Computed values

N12 predicts that the silver gallium silicide AgGaSi5 [#123] has a volume per atom of 15.7 Å3/atom.
r²SCAN gives the Ba-Ca-Cu-In compound BaCaCuIn [#160] a volume per atom of 35.7 Å3/atom.
Measurements on SiC (P63mc) find a volume of 10.34 Å³/atom (diffraction). PET-MAD-S 1.6 (machine-learned potential) predicts that 2H-carborundum [#186] has a volume per atom of 10.4 Å3/atom.
MS0 gives the nickel palladium silicide NiPd3Si8 [#221] a volume per atom of 15.2 Å3/atom.
HSE03 gives the hafnium molybdenum germanide HfMoGe4 [#12] a volume per atom of 16.4 Å3/atom.
PET-OMat-S (machine-learned potential) predicts that the Sc-Ag-Zn compound Sc2AgZn [#63] has a volume per atom of 19.6 Å3/atom.
r²SCAN predicts that Mg4 Se1 Te3 [#38] has a volume per atom of 33.1 Å3/atom.
r2SCAN+rVV10 gives Cl1 H2 Hg1 N1 [#51] a volume per atom of 15.0 Å3/atom.